Simulation summary

[PBEsol, at 300 K with vibrations] half-Heusler TaRuSb: vibrationally corrected PBEsol equilibrium volume at 300 K = 19.23 A^3/atom
[r2SCAN+rVV10] orthorhombic MgSiN2 in Pna2_1: theoretical lowest direct bandgap = 5.18 eV [observed: MgSiN2 (Pna21): smallest direct gap = 6.35 eV (film, optical transmittance)]
[isotropic Eliashberg theory in r2SCAN] MgTa3C4 in Pm-3m: Tc obtained from the isotropic Eliashberg equations with the r²SCAN functional = 6.0 K
[r2SCAN meta-GGA] MoNiB2 in Amm2: electrical resistivity at 300 K = 31 micro-ohm cm
[r2SCAN meta-GGA] TiZnAl2 in P4/mmm: formation energy = -0.4 eV atom⁻¹ [observed: TiZnAl2 (alloy, Pm-3m): formation enthalpy = -140 kJ/mol, or -0.3628 eV/atom (300 K, direct drop calorimetry)]
[r2SCAN with independent particles and G0W0's gap, at long wavelengths] cubic Mg2Si: independent-particle birefringence Δn in the long-wavelength limit = 0.000, long-wavelength refractive index (IPA) = 3.56 [observed: refractive index = 4 (at 550 nm, approximate value)]
[r2SCAN meta-GGA] TiO2-II in Pbcn, temperature: 300: lattice thermal conductivity along the most conductive direction at 300 K (BTE, r2SCAN) = 9.11 W/(m K), mean κ_lat at 300 K with no phonon–isotope scattering (r2SCAN phonon BTE) = 7.66 W/(m K), four-phonon scattering rate of heat-carrying phonons normalized to their total rate at 300 K (Boltzmann equation, r2SCAN functional) = 6 %, mean free path above which phonons carry half of the heat at 300 K (Boltzmann transport, r²SCAN) = 21.5 nm
[r2SCAN, of the electrons alone, at long wavelengths] Li2TiWO6 in Pc: optical index n = 2.235, Δn = 0.243
[r2SCAN+rVV10, for the best-conducting or the mean polarisation] PbSnTe4 in P3m1 (remark: above a zero of ε1 at 5.92 eV that is too damped to count): lowest plasmon energy (best-conducting or mean polarization) = 15.98 eV
[r2SCAN meta-GGA] NiSiP4 in P2/m: average volume per atom = 15 A^3/atom
[r2SCAN+rVV10] Mg2ZnBN3 in P6_3/mmc: frequency of the most intense infrared-active mode = 1802 1/cm, integrated molar absorption coefficient of the strongest IR line = 1673 km/mol per formula unit, volume-normalised total infrared band strength = 62.59 km/mol per Å³, fraction of the total IR intensity in the strongest line = 32 %, maximum phonon frequency ω_max at the Gamma point (no NAC) = 1868 1/cm
[DFT (PBEsol)] CaCu2Ga2 in I4/mmm, wavelength: 633, thickness: 10: yellowness (b*) = 12, CIELAB chroma C*ab = 13, solar absorption efficiency of a flat surface = 24 %, daylight transmittance at a film thickness of 10 nm = 36 %, hyperbolic window width ΔE = 0.00 eV, reflectivity difference ΔR between polarisations at λ = 633 nm = 9 points
[r2SCAN meta-GGA] VIrSi in Pnma: net magnetic moment μ = 0.0 Bohr magnetons per atom
[r2SCAN meta-GGA] Sr4NiAu in P2_1/m: formation energy = -0.3 eV atom⁻¹
[r2SCAN meta-GGA] CaAc3P2Te2 in R-3m: average volume per atom = 33 A^3/atom
[r2SCAN+rVV10] ordered MoTe1.5Se0.5 in P3m1: average volume per atom = 24 A^3/atom
[DFT (PBE)] Re2Ga3Ge in P4mm: crystal density = 12.19 g/cm³, decomposition energy ΔEd (compound minus competing phases) = 103 meV/atom, atomisation energy per atom = 4.51 eV atom⁻¹, density of states at the Fermi level = 0.82 per eV per atom
[r2SCAN meta-GGA] half-Heusler CuCdSb: formation energy = 0.0 eV atom⁻¹
[r2SCANh] BaAs2Te2S2 in P-1: average volume per atom = 32 A^3/atom
[r2SCAN+rVV10] SrAuP in Pnma: net magnetic moment μ = 0.0 Bohr magnetons per atom
[r2SCAN+D4] 2H-MoSe2 in P6_3/mmc: electron effective mass = 0.84 m_0 [observed: MoSe2 (1H monolayer, P63/mmc): electron mass = 0.8 m_e (monolayer, temperature dependence of Shubnikov-de Haas oscillation amplitude)]
[r2SCAN meta-GGA] LiCaGa3 in R-3m: formation energy = -0.5 eV atom⁻¹
[r2SCAN+rVV10] BiBTeO5 in P1: net magnetic moment μ = 0.0 Bohr magnetons per atom
[r2SCAN meta-GGA] HfAu2 in I4/mmm: solar absorption efficiency of a flat surface = 50 %, plasmonic FOM (−Re ε/Im ε) at 633 nm = 0.00, R(633 nm) = 42 %, daylight transmittance at a film thickness of 10 nm = 24 %